Simulation summary

crystal	symmetry	measured	theory	result
K3 S4 Ti1	C2/m, #12	-	HSE06	calculated min. direct gap 1.59 eV
Ta3B7	C2/m	-	PBE	theoretical density 10.89 g/cm³; cohesive energy (E_coh) 7.48 eV per atom; density of states at the Fermi energy 0.17 per eV per atom
Ca2 O1 Sb2 Yb2	I4/mmm, #139	-	r2SCAN+rVV10	cell volume per atom 24.9 A^3/atom
LaCoNS	P63mc	-	r2SCAN+rVV10	E_form -1.25 eV per atom
LaCu2BS4	I-42m	-	r2SCAN	theoretical density 4.83 g/cm³; decomposition energy (negative if stable) 14 meV per atom; cohesive energy (E_coh) 4.78 eV per atom
L-SbOF	Pnma, #62	-	r2SCAN+D4	E_form -1.93 eV per atom
Lu1 O4 Ta1	Pnna, #52	-	r2SCANh	E_form -3.54 eV per atom
Fe1 O4 Os1	P2_1/c, #14	-	r2SCAN+U	max. atomic moment 3.93 μB; μ_0M_s 0.00 T; FM stabilisation energy against the most favourable competing order -70 meV per magnetic atom
C1 Mg1 Ni2	P4/mmm, #123	-	r2SCAN	cell volume per atom 13.1 A^3/atom
Mg1 Ni1 P1	P2_13, #198	-	r2SCAN	theoretical density 4.16 g/cm³; decomposition energy (negative if stable) 139 meV per atom; cohesive energy (E_coh) 3.78 eV per atom; density of states at the Fermi energy 0.23 per eV per atom
Ge1 P2 S1	Pmn2_1, #31	-	r2SCAN+rVV10	E_form -0.11 eV per atom
O5 Rb4 Rh1	I4, #79	-	r2SCAN	cell volume per atom 19.8 A^3/atom
Be1 H4 O4 Sr1	C2, #5	-	HSE06	calculated bandgap energy 6.16 eV
RbBiF4	I41/amd	-	r2SCAN	magnetic moment 0.00 μ_B/atom
perovskite KCuF3	I4/mcm, #140	-	r2SCAN+rVV10	calculated min. direct gap 1.27 eV
Cu3Au-type Ni3Sn	-	-	PBE	theoretical density 9.40 g/cm³; decomposition energy (negative if stable) -18 meV per atom; cohesive energy (E_coh) 4.54 eV per atom; density of states at the Fermi energy 0.53 per eV per atom
Ba2 Bi3 Ga1 Rb2	Pm, #6	-	r2SCAN	E_form -0.70 eV per atom
As2 Be1 Ca1 Zn1	P3m1, #156	-	r2SCAN+rVV10	theoretical density 4.58 g/cm³; decomposition energy (negative if stable) 43 meV per atom; cohesive energy (E_coh) 3.52 eV per atom
BaSrI3	Cmc21	-	HSE06	calculated min. direct gap 1.01 eV
Na3 S2 Se2 Ta1	Fmm2, #42	-	r2SCAN+rVV10	first-step gravimetric O2 capacity 5.1 %
Ca2 N3 Nb1	C2/m, #12	-	PBE	magnetic moment 0.00 μ_B/atom
LiNbB4	C2/m	-	r2SCAN	calculated bandgap energy 0.00 eV
LuSBr	Pmmn	-	r2SCANh	cell volume per atom 29.7 A^3/atom
Ca2 I1 Li1 O6	R-3, #148	-	PBE	magnetic moment 0.00 μ_B/atom
orthorhombic Ni3(AsO4)2	-	Ni3(AsO4)2 (phase not stated): formation enthalpy = -1849.3 kJ/mol, or -1.4744 eV/atom (298.15 K)	r2SCAN+U	E_form -1.42 eV per atom
Fe1 K1 O2	R-3m, #166	Fe1 K1 O2 (Pbca): formation enthalpy = -691 kJ/mol, or -1.79 eV/atom (298 K, thermochemical tables)	r2SCAN	E_form -1.62 eV per atom
As1 F3 V2	I4/mmm, #139	-	r2SCAN+U	E_form -1.79 eV per atom
Cs1 F6 Lu1 Tl2	Pc, #7	-	PBE	magnetic moment 0.00 μ_B/atom
Tl2Ra2O5	Pbam	-	r2SCAN	first-stage gravimetric O2 release capacity 1.1 %
Hg3Ga4Se9	P1	-	r2SCAN+rVV10	magnetic moment 0.00 μ_B/atom
Cs2 F5 H1 V2	Amm2, #38	-	HSE06	max. atomic moment 1.99 μB; μ_0M_s 0.00 T; FM stabilisation energy against the most favourable competing order -155 meV per magnetic atom
PdTiF8	C2	-	r2SCAN+rVV10	cell volume per atom 12.1 A^3/atom